Q: What does Tersoff (force field) give for orthorhombic CSi₇ (No. 38) (-3.6% biaxial strain parallel to (001), zero out-of-plane strain)?
A: The strain energy per atom is 38.96 meV/atom and the average in-plane stress (tensile positive) is -10.99 GPa.

Q: What does DFT-PBEsol give for SnSi3C2Ge2 (Cm) (+2% uniaxial strain along [001])?
A: The volume per atom is 16.7 Å³ per atom.

Q: What does DFT-PBE give for tetragonal Mg₂PbS₅Sn₂ (No. 139)?
A: The heat of formation is -0.77 eV atom⁻¹.

Task: estimate the DFT-PBE result for ScSi2NbO8 (I-4m2).
Answer: heat of formation -2.85 eV atom⁻¹

Q: What does PET-MAD-S 1.6 (machine-learned potential) give for Ti3WC4 (Pm-3m)?
A: The volume per atom is 10.2 Å³ per atom.

In experiments on In2O3 (bixbyite, Ia-3), the band gap is 2.9 eV.
Task: estimate the PBE0@PBE result for Rh2O3(II)-type In₂O₃.
Answer: calculated smallest direct gap 3.121 eV

Task: estimate the PET-OMAD-S (machine-learned potential) result for monoclinic Al₃As₇Ga₃In (No. 8).
Answer: lowest Γ-point phonon frequency excluding acoustic modes (imaginary reported as negative) 46.29 1/cm

Task: estimate the PET-OMat-S (machine-learned potential) result for orthorhombic Ge₂NiPd (No. 31).
Answer: bulk modulus B 122 GPa

Q: What does GFN1-xTB (tight binding) give for SnSi3 (P3m1)?
A: The volume per atom is 24.1 Å³ per atom.

Q: What does DFT-PBEsol give for Mn3Fe9Co4 (Pmmm) (+1.5% uniaxial strain along [001], other dimensions held)?
A: The total magnetic moment per atom is 2.08 μB/atom.

Q: What does PET-OMAD-S (machine-learned potential) give for hexagonal AlInO₃ (No. 194) ((10-10) plane strained biaxially by -1%) (remark: without LO-TO splitting)?
A: The ω_max(Γ) is 772 1/cm.

Q: What does PET-OMat-S (machine-learned potential) give for monoclinic Pb₃Si₃Sn₂ (No. 6) (remark: doubtful: it relaxed to a cell whose proportions differ from the given one's by over 8%)?
A: The bulk modulus B is 38 GPa.

Task: estimate the DFT (LDA) result for cubic La₃Mg (No. 221).
Answer: volume per atom 31.9 Å³ per atom

Task: estimate the HSE06@PBE result for BaCaLuAsO6 (P42/mmc) (+2% biaxial strain in the (001) plane).
Answer: calculated smallest direct gap 4.528 eV

Q: What does DFT-PBEsol give for monoclinic GeO₁₂Si₄Sn (No. 5) (-2.4% biaxial strain parallel to (001), zero out-of-plane strain)?
A: The strain energy per atom is 4.553 meV/atom and the average in-plane stress (tensile positive) is -1.885 GPa.

Task: estimate the PET-OMAD-S (machine-learned potential) result for hcp Ag (No. 194) (ε_[0001] = -0.5%, uniaxial).
Answer: lowest Γ-point phonon frequency excluding acoustic modes (imaginary reported as negative) 73.67 1/cm

As measured, BN (P63/mmc) has a volume of 9.04 Å³/atom (diffraction).
Q: What does DFT (LDA) give for hexagonal BN?
A: The volume per atom is 8.7 Å³ per atom.

Task: estimate the PBE+D3 result for tetragonal CMg₆NZn₂ (No. 123) ((100) plane strained biaxially by -0.8%).
Answer: density of states within about 0.2 eV of the Fermi energy 0.329 states/eV per atom

Task: estimate the DFT-PBEsol result for TaNbC2 (Pmm2) (remark: without LO-TO splitting).
Answer: ω_max(Γ) 568 1/cm

Q: What does MACE-MPA-0 (machine-learned potential) give for tetragonal KLaNb₂O₆ (No. 123)?
A: The C44 is 46.54 GPa, the Poisson's ratio ν_H in the Hill approximation is 0.335, the longitudinal wave speed c_L in a polycrystal is 6.818 km/s, the shear sound speed (polycrystalline) is 3.397 km/s and the Debye temperature (elastic) is 476.7 K.

Q: What does AM05 give for cubic Br₃ClNa₄ (No. 221)?
A: The calculated smallest direct gap is 4.277 eV.

In experiments on BaS (Fm-3m), the static permittivity is 11.3.
Q: What does DFT (LDA) give for hexagonal BaS (No. 194) (initialized in the NiAs-type phase)?
A: The static dielectric constant ε_0 is 15.0.

Task: estimate the PET-OMat-S (machine-learned potential) result for a 2D sheet of MoS₂ (remark: without LO-TO splitting).
Answer: ω_max(Γ) 460 1/cm

Task: estimate the GFN1-xTB (tight binding) result for trigonal Ge₄SiSn₃ (No. 156) ((0001) plane strained biaxially by +1.5%).
Answer: strain energy per atom 4.421 meV/atom and average in-plane stress (tensile positive) 1.634 GPa

Task: estimate the DFT-PBEsol result for C14 Fe₂Sc (No. 194) (AFM, alternating (11-20) planes) (remark: doubtful).
Answer: largest atomic spin magnetic moment 1.352 Bohr magnetons and energy relative to the ferromagnetically initialized state 78.42 meV per Fe atom

Q: What does DFT-PBE give for cubic perovskite HfO₃Pb (remark: doubtful: it includes the strain energy of another functional's geometry)?
A: The heat of formation is -2.45 eV atom⁻¹.

Q: What does DFT-PBEsol give for trigonal Al₃InN₄ (No. 156) ((0001) plane strained biaxially by -1.5%)?
A: The cell length a is 3.159 Å, the c is 10.55 Å, the crystal density is 4.585 g cm⁻³, the mean NN distance is 1.908 Å, the shortest bond length from In to its first coordination sphere is 2.060 Å and the first-shell In bond distance (max.) is 2.176 Å.

Task: estimate the SCAN result for monoclinic AlCo₈Ta₃ (No. 12) (at p = 4.5 GPa).
Answer: density of states within about 0.4 eV of the Fermi energy 0.535 states/eV per atom

Q: What does DFT (r2SCAN) give for monoclinic Co₂NbO₈W (No. 12)?
A: The largest atomic spin magnetic moment is 2.900 Bohr magnetons.

Task: estimate the DFT (LDA) result for monoclinic AlGaIn₂O₆ (No. 8).
Answer: average electron effective mass 0.22 m_0

When Si (Fd-3m) is measured, the shear modulus is 64.1 GPa, the Young's modulus is 162 GPa, the C11 is 167.4 GPa (single crystal, 298 K), the C12 is 63.9 GPa (diamond, 300 K) and the C44 is 79.2 GPa (diamond, single crystal).
Task: estimate the DFT (LDA) result for diamond cubic Si (Fd-3m).
Answer: Hill shear modulus 65.89 GPa, E_Hill 161.1 GPa, C11 164.1 GPa, C12 63.09 GPa and C44 78.75 GPa

Q: What does DFT (LDA) give for monoclinic Al₄Ni (No. 12) (at p = 15 GPa)?
A: The first-shell Ni bond distance (max.) is 2.675 Å and the volume strain ε_V is -11.20 %.